Computed values

Pd2NiIn (P4/mmm) by PBEsol → incompressibility 172 GPa
tetragonal Ag2Pd5S (I4mm, #107) by PBEsol → incompressibility 142 GPa
triclinic Cu3P2O8 (P-1, #2) by MACE-MPA-0 (machine-learned potential) (remark: not the ground state; doubtful: it relaxed to a cell whose proportions differ from the given one's by over 8%) → incompressibility 41 GPa
rhombohedral KHF2 (R-3m, #166) by N12 → incompressibility 22 GPa [expt.: KHF2 (I4/mcm): bulk modulus = 25.1 GPa (powder)]